Relaxed structures from a DFT study of Cd on Sr's site in SrTiO3 (Pm-3m)

They can include metastable forms and reference structures, such as a clean host or a free molecule. Learned potentials proposed many of the starting structures, and made any amorphous part.

A periodic cell (36 O, 12 Sr and 12 Ti atoms), relaxed in DD-RSH-CAM with forces of up to 0.11 eV/Å left:
60
Lattice="3.9067 7.8133 3.9067 3.9067 3.9067 -7.8133 -3.9067 7.8133 -3.9067" pbc="T T T"
Ti 1.933 9.758 -9.781
Ti 1.936 13.665 -9.78
O 0.033 9.758 -9.705
O 1.959 11.736 -9.689
O 1.947 5.92 -7.775
Sr 3.897 7.809 -7.82
O 2.009 9.736 -7.774
Sr -0.014 11.719 -7.823
Sr 3.893 11.716 -7.821
O 1.949 13.73 -7.777
Sr 3.896 15.624 -7.82
O 2.003 3.922 -5.871
Ti 1.936 5.856 -5.876
O 3.938 5.894 -5.861
O -1.903 7.832 -5.873
Ti -1.975 9.756 -5.871
O 0.035 9.802 -5.859
Ti 1.932 9.762 -5.875
Ti 5.84 9.759 -5.874
O 2.006 11.734 -5.87
Ti 1.93 13.669 -5.874
O 3.94 13.708 -5.861
Ti 5.841 13.662 -5.873
O 0.032 5.852 -5.799
O 1.962 7.829 -5.781
O 3.942 9.757 -5.8
O 5.868 11.737 -5.782
O 0.035 13.663 -5.797
O 1.963 15.641 -5.781
O 1.952 2.01 -3.872
O 2.01 5.83 -3.868
O -1.959 5.919 -3.869
Sr -0.014 7.808 -3.916
Sr 3.893 7.81 -3.913
O -1.898 9.734 -3.872
O 5.917 9.732 -3.871
O 1.95 9.823 -3.866
Sr -0.015 11.718 -3.912
Sr 3.895 11.714 -3.916
Sr 7.801 11.714 -3.911
O 2.013 13.641 -3.869
Sr 3.894 15.622 -3.913
O -1.904 3.925 -1.965
Ti 1.931 5.848 -1.969
O 0.033 5.896 -1.953
O 2.005 7.831 -1.963
Ti 1.935 9.756 -1.967
O 3.941 9.801 -1.951
Ti 5.84 9.761 -1.968
O -1.903 11.734 -1.964
O 0.034 13.707 -1.954
Ti 1.934 13.662 -1.967
O 0.034 1.947 -1.894
O 1.962 3.925 -1.876
O 0.033 9.758 -1.894
O 1.963 11.737 -1.874
O 1.949 5.918 0.037
Sr 3.892 7.807 -0.008
O 2.008 9.736 0.04
Sr 3.895 11.714 -0.006

A periodic cell (1 Cd, 36 O, 11 Sr and 12 Ti atoms, charge +1, net moment 1 μB), relaxed in HSE06 with forces of up to 0.16 eV/Å left:
60
Lattice="3.9067 7.8133 3.9067 3.9067 3.9067 -7.8133 -3.9067 7.8133 -3.9067" pbc="T T T"
Ti 1.897 13.592 -9.817
Ti 1.934 9.759 -9.736
O 0.025 9.914 -9.667
O 1.824 5.999 -7.824
Sr 3.87 7.812 -7.793
O 2.067 9.704 -7.849
Sr 0 11.73 -7.836
Sr 3.894 11.71 -7.796
O 1.842 13.733 -7.827
Sr 3.869 15.608 -7.818
O 3.938 5.609 -6.089
O 3.934 13.556 -5.959
Ti 1.889 5.872 -5.871
O 5.707 7.817 -5.912
O 0.05 9.659 -5.942
O 1.865 11.726 -5.915
Ti 1.942 13.683 -5.906
O 2.126 7.809 -5.803
Ti 1.928 9.778 -5.831
Ti -1.994 9.879 -5.836
O 3.944 9.921 -5.79
Ti 5.875 13.621 -5.836
O 2.102 15.621 -5.836
O 0.024 5.96 -5.732
O -2.196 6.192 -3.992
O 2.122 5.825 -3.922
Sr -0.03 7.808 -3.927
Sr 3.899 7.833 -3.902
O -1.79 9.739 -3.933
O 5.981 9.72 -3.901
O 1.917 9.845 -3.901
Sr -0.006 11.699 -3.947
Sr 3.92 11.713 -3.926
O 2.071 13.662 -3.883
Sr 3.914 15.649 -3.945
Cd 7.64 11.555 -3.767
O 0.018 5.768 -2.134
O -0.001 13.479 -2.128
Ti 1.938 5.902 -1.993
O 1.863 7.82 -2.032
O 3.943 9.653 -2.015
Ti 5.826 9.751 -1.969
O 5.743 11.71 -1.989
Ti 1.892 13.577 -1.992
O 1.833 15.626 -1.989
O 0.027 2.162 -1.874
O 2.101 3.92 -1.936
O -1.746 7.844 -1.858
Ti 1.901 9.742 -1.928
O 0.041 9.902 -1.878
O 3.927 5.977 -1.85
O 2.1 11.737 -1.822
O 1.848 5.95 -0.013
Sr 3.875 7.789 0.008
O 2.053 9.655 0.006
O 5.806 9.722 0.042
Sr 3.92 11.682 0.002
O 1.854 11.789 1.79
Ti 1.936 5.787 1.923
O 2.208 7.843 2.127

A periodic cell (1 Cd, 36 O, 11 Sr and 12 Ti atoms), relaxed in HSE06 with forces of up to 0.11 eV/Å left:
60
Lattice="3.9067 7.8133 3.9067 3.9067 3.9067 -7.8133 -3.9067 7.8133 -3.9067" pbc="T T T"
Ti 1.879 9.768 -9.818
O 0.03 9.685 -9.615
O 1.927 11.753 -9.576
Sr -0.035 11.699 -7.856
O 1.868 6.082 -7.788
O 2.068 9.66 -7.791
O 1.907 13.82 -7.779
O 2.158 3.934 -6.09
O -1.824 7.842 -6.006
O 2.039 11.743 -5.957
Ti 1.934 5.846 -5.944
O 3.947 5.997 -5.904
Ti -2.017 9.715 -5.881
Ti 1.903 9.745 -5.916
O 0.037 9.856 -5.921
Ti 1.9 13.644 -5.922
O 3.95 13.73 -5.915
Ti 5.82 13.651 -5.898
O 3.946 9.733 -5.757
O 0.03 13.628 -5.764
O 0.043 5.782 -5.733
O 1.92 7.841 -5.697
O 1.917 15.646 -5.702
O 5.885 11.741 -5.63
Sr -0.038 7.794 -3.952
Cd 7.624 11.476 -4.022
Sr -0.03 11.703 -3.953
O 1.888 2.129 -3.885
O 2.063 5.727 -3.894
O -2.139 6.118 -3.881
Sr 3.877 7.799 -3.938
O 5.988 9.619 -3.878
O -1.822 9.674 -3.882
O 1.909 9.919 -3.871
Sr 3.887 11.704 -3.943
O 2.054 13.559 -3.87
Sr 3.875 15.622 -3.937
O 0.018 5.954 -2.06
O 2.055 7.839 -2.061
O -1.852 11.745 -2.066
Ti 1.902 5.825 -2.025
Ti -2.022 9.717 -2.026
Ti 1.899 9.739 -2.004
Ti 5.821 9.727 -1.98
O 3.958 9.877 -2.011
Ti 1.915 13.649 -2.015
O 0.029 13.762 -2.041
O 0.04 9.726 -1.853
O 0.041 1.886 -1.825
O 1.909 3.936 -1.8
O 1.913 11.752 -1.77
Sr -0.029 3.883 -0.045
O 1.877 6.015 0.025
Sr -0.038 7.799 -0.039
Sr 3.872 7.781 -0.031
O 2.064 9.633 0.044
Sr -0.026 11.685 -0.035
Sr 3.879 11.696 -0.02
O 2.057 11.754 1.811
Ti 1.904 5.806 1.895

A periodic cell (1 Cd, 36 O, 11 Sr and 12 Ti atoms), relaxed in DD-RSH-CAM:
60
Lattice="3.9067 7.8133 3.9067 3.9067 3.9067 -7.8133 -3.9067 7.8133 -3.9067" pbc="T T T"
Ti 1.881 9.783 -9.817
O 0.035 9.703 -9.602
O 1.946 11.747 -9.592
Sr -0.039 11.703 -7.856
O 1.859 6.057 -7.783
O 2.073 9.67 -7.783
O 1.898 13.802 -7.776
O -1.849 7.839 -5.99
Ti 1.931 5.856 -5.932
O 3.947 5.962 -5.915
Ti -2.011 9.72 -5.884
O 0.042 9.827 -5.927
Ti 1.91 9.757 -5.912
O 2.017 11.736 -5.947
Ti 1.905 13.658 -5.917
O 3.953 13.703 -5.926
O 0.034 13.644 -5.758
O 0.04 5.804 -5.729
O 1.938 7.835 -5.718
O 3.951 9.75 -5.747
O 1.939 15.64 -5.723
O 5.901 11.736 -5.648
Sr -0.036 7.795 -3.956
Cd 7.613 11.488 -4.048
Sr -0.032 11.701 -3.95
O 1.879 2.107 -3.881
O 2.067 5.744 -3.885
O -2.15 6.095 -3.875
Sr 3.872 7.801 -3.942
O 6.005 9.64 -3.876
O -1.816 9.682 -3.879
O 1.901 9.901 -3.868
Sr 3.89 11.707 -3.945
O 2.063 13.569 -3.87
Sr 3.873 15.623 -3.937
O 0.02 5.929 -2.068
O -1.879 11.745 -2.052
O 6.02 11.742 -2.146
O 0.032 13.733 -2.06
Ti 1.902 5.83 -2.018
O 2.031 7.838 -2.048
Ti -2.017 9.725 -2.024
Ti 1.903 9.745 -2.001
Ti 5.83 9.742 -1.987
O 3.963 9.846 -2.022
Ti 1.912 13.653 -2.014
O 0.043 1.901 -1.816
O 1.925 3.936 -1.817
O 0.045 9.74 -1.849
O 1.938 11.753 -1.785
Sr -0.032 3.884 -0.048
O 1.867 6.001 0.028
Sr -0.039 7.807 -0.04
Sr 3.873 7.792 -0.034
O 2.07 9.646 0.045
Sr -0.025 11.687 -0.042
Sr 3.881 11.696 -0.023
O 2.037 11.745 1.822
Ti 1.905 5.816 1.893
Ti 1.92 9.758 1.919

A periodic cell (1 Cd, 36 O, 11 Sr and 12 Ti atoms, charge +2), relaxed in r2SCAN with forces of up to 0.13 eV/Å left:
60
Lattice="3.9067 7.8133 3.9067 3.9067 3.9067 -7.8133 -3.9067 7.8133 -3.9067" pbc="T T T"
O 0.73 12.362 -10.078
O 0.039 9.63 -9.592
O 2.073 15.631 -9.616
O 2.064 9.952 -7.846
Sr -0.053 11.695 -7.755
O 1.927 13.5 -7.842
O 0.048 9.802 -5.953
Ti 1.845 5.826 -5.897
O 3.965 5.851 -5.94
O 2.012 7.78 -5.934
Ti -1.959 9.731 -5.851
Ti 1.954 9.792 -5.888
O 5.779 11.707 -5.916
Ti 1.97 13.677 -5.931
O 3.946 13.768 -5.929
O 1.9 15.607 -5.948
O -1.829 7.816 -5.811
O 3.947 9.689 -5.753
O 2.073 11.706 -5.753
O 0.021 13.574 -5.801
O 1.984 3.91 -5.724
O -0.012 5.792 -5.734
Sr 0.059 7.817 -3.978
Sr 0.077 11.767 -3.968
O 2.033 5.95 -3.897
Sr 3.902 7.821 -3.88
O 1.894 9.712 -3.884
O -1.719 9.927 -3.887
O 6.041 9.895 -3.884
Sr 3.913 11.694 -3.919
O 5.746 13.604 -3.884
O 2.046 13.707 -3.879
Sr 3.865 15.596 -3.896
O -2.094 5.995 -3.813
O 1.82 3.919 -2.019
Ti 1.957 5.864 -2
O -0.037 6.101 -2.02
Ti 2.042 9.737 -1.969
O 3.934 9.83 -2.045
Ti 5.951 9.808 -1.969
Ti -1.776 9.899 -1.988
Ti 1.921 13.67 -1.987
O 0.012 13.781 -2.036
O -1.764 3.899 -1.899
Ti -1.92 5.686 -1.942
O 2.106 7.81 -1.853
O 1.854 11.724 -1.905
O 0.011 9.529 -1.846
O 0.026 1.776 -1.74
Sr 0.048 3.855 -0.01
O 1.891 5.765 0.022
Sr 0.075 7.793 0.042
Sr 3.962 7.802 -0.045
O 5.768 9.708 0.027
O 2.091 9.804 0.041
Sr 0.045 11.749 0.032
Sr 3.946 11.668 -0.033
Ti 1.929 5.863 1.912
Ti 1.96 9.682 1.947
Cd 3.858 7.636 3.597

A periodic cell (1 Cd, 36 O, 11 Sr and 12 Ti atoms, charge +1, net moment 1 μB), relaxed in DD-RSH-CAM:
60
Lattice="3.9067 7.8133 3.9067 3.9067 3.9067 -7.8133 -3.9067 7.8133 -3.9067" pbc="T T T"
O 1.716 11.794 -9.929
O -0.011 9.675 -9.625
O 2.038 9.86 -7.812
Sr 0.016 11.718 -7.812
O 1.895 13.598 -7.813
Sr 3.925 15.625 -7.793
Ti 1.821 5.852 -5.889
O 3.898 5.929 -5.947
O 1.998 7.792 -5.907
O 0.006 9.767 -5.936
Ti 1.955 9.781 -5.86
Ti 1.977 13.69 -5.905
O 3.9 13.719 -5.934
O 1.898 15.636 -5.925
O 2.03 3.947 -5.772
O -0.021 5.83 -5.757
O -1.955 7.804 -5.753
O 5.834 7.808 -5.761
Ti -1.95 9.782 -5.848
O 3.92 9.767 -5.76
O 1.978 11.718 -5.787
O -0.015 13.632 -5.802
Sr 0.027 11.752 -3.953
Sr -0.003 3.905 -3.888
O 2.001 5.933 -3.892
Sr -0.002 7.827 -3.915
Sr 3.9 7.848 -3.866
O 1.881 9.716 -3.898
O -1.805 9.901 -3.899
O 6.025 9.899 -3.886
Sr 3.905 11.715 -3.945
O 5.703 13.65 -3.888
O 2.015 13.736 -3.888
Sr 3.884 15.634 -3.929
O 1.872 3.909 -2.004
Ti -1.952 5.836 -1.953
Ti 1.974 5.887 -1.99
O -0.037 5.982 -2.019
Ti -1.831 9.775 -1.987
O 3.918 9.839 -2.046
Ti 5.921 9.802 -1.966
O 1.899 11.72 -1.992
O -0.008 13.706 -2.032
Ti 1.903 13.667 -1.985
O -1.885 3.93 -1.9
O 2.025 7.826 -1.884
O -0.001 9.695 -1.859
Ti 2.019 9.782 -1.95
O -0.009 1.862 -1.781
Cd 0.152 15.411 -0.159
Sr 0.011 3.919 -0.044
O 1.877 5.807 0.021
Sr 0.04 7.807 0.018
Sr 3.927 7.825 -0.011
O 5.763 9.722 0.027
O 2.06 9.825 0.017
O 1.823 13.627 0.012
Ti 1.929 5.861 1.928
O 1.895 7.823 1.892
Ti 1.98 9.727 1.979
